Computed values

We ran PBEsol on In2SbBi (P2_1/m) and found that its lattice constant a is 4.866 Å, its lattice constant b is 4.831 Å, its lattice constant c is 9.679 Å, its density is 8.180 g/cm³, its mean distance to the nearest neighbour is 3.038 Å and its β of the conventional cell is 90.00 °.

We ran PBEsol on Hf2ZrMoN4 (P3m1) (+1% (0001) biaxial strain) and found that its density of states within about 0.2 eV of the Fermi level is 0.394 states/eV per atom, its energy relative to the unstrained cell is 2.573 meV/atom and its mean in-plane stress, positive in tension is 3.802 GPa.

We ran PBE on Co8Si3Ge (Pm) (+1% (001) biaxial strain) and found that its lattice constant a is 4.980 Å, its lattice constant b is 3.774 Å, its lattice constant c is 7.029 Å, its density is 7.899 g/cm³, its mean distance to the nearest neighbour is 2.327 Å and its shortest distance from Ge to its first shell of neighbours is 2.344 Å.

When dhcp Pd (P63/mmc) is calculated with PBEsol, the bulk modulus is 204 GPa. Experimentally, Pd (fcc, Fm-3m) has a bulk modulus of 184 GPa.

We ran PBE+D3(BJ) on GaSe (Fm-3m) and found that its bulk modulus is 67 GPa. Experiment gives GaSe (P-6m2) a bulk modulus of 35.5 GPa (synchrotron X-ray diffraction in a diamond anvil cell).

When AsAlN2 (P3m1) is calculated with SevenNet-l3i5 (machine-learned potential) (remark: doubtful: it relaxed to a cell whose proportions differ from the given one's by over 8%), the lowest optical phonon at the zone centre (negative if imaginary) is 95.55 cm⁻¹.

When MoNiSi (F-43m) is calculated with PBEsol, the elastic Debye temperature is 351.1 K.

We ran HSEsol on InSbSe2Te (R3m) and found that its theoretical smallest direct gap is 1.206 eV.

When Ca3In (Fm-3m) is calculated with PBE, the volume is 32.8 Å³/atom.

We ran PBEsol on Hf2ZrGeO8 (P2) and found that its formation energy is -3.09 eV/atom.

We ran SevenNet-l3i5 (machine-learned potential) on Ga2Sn (P6_3/mmc) and found that its formation energy is 0.06 eV/atom.

When HfNbTi2Si4 (Pmmm) (+2% (001) biaxial strain) is calculated with PBEsol, the longest distance from Si to its first shell of neighbours is 2.982 Å and the strain normal to the (001) plane is -2.041 %.

We ran r2SCAN on C15 CaPt2 (Fd-3m) and found that its Poisson's ratio (Hill average) is 0.313, its longitudinal speed of sound in a polycrystal is 4.279 km/s, its transverse speed of sound in a polycrystal is 2.233 km/s and its elastic Debye temperature is 280.0 K.

When YSc2Ga2N5 (R3m) is calculated with r2SCAN, the volume is 11.2 Å³/atom.

When VN (P6_3/mmc) (+1% (0001) biaxial strain) is calculated with PET-OMat-S (machine-learned potential) (remark: without LO-TO splitting), the highest zone-center phonon is 669 cm-1.

We ran PBEsol on Cu3In2ScO6 (P-3m1) and found that its formation energy is -1.60 eV/atom.